First-principles data

GePTe3 (No. 148) (-3% biaxial strain in the (0001) plane) was studied in rVV10, where its mean atomic volume equals 30 Å3/atom.
Within r²SCAN, HfRhPtSi (No. 119) is found to have a mean atomic volume of 15 Å3/atom.
Within GGA-PBEsol, SrCa2F6 (No. 162) is found to have a mean atomic volume of 17 Å3/atom.
TiRu2Si (No. 225) was studied in LAK, where its mean atomic volume equals 14 Å3/atom.
Within HSE12s, WCo3Al2 (No. 123) is found to have a mean atomic volume of 11 Å3/atom.
Within r²SCAN, GaNbO4 (No. 216) is found to have a mean atomic volume of 25 Å3/atom. When GaNbO4 (C2) is measured, the volume is 12.59 Å³/atom (diffraction).
Within r2SCAN+D3(BJ), YHS2 (No. 31) is found to have a mean atomic volume of 21 Å3/atom.
Al3Ru2 (P-3m1) was studied in GGA-PBEsol, where its mean atomic volume equals 15 Å3/atom.
Within r²SCAN, Ga4PBiSb2 (No. 25) is found to have a mean atomic volume of 27 Å3/atom.
Hf3Se2 (No. 139) was studied in vdW-DF2, where its mean atomic volume equals 24 Å3/atom.
Nb6WZn (No. 139) was studied in SG4, where its mean atomic volume equals 17 Å3/atom.
Within HSE, Heusler FeCo2Ge (-1.2% uniaxial strain along [110]) is found to have a mean atomic volume of 12 Å3/atom.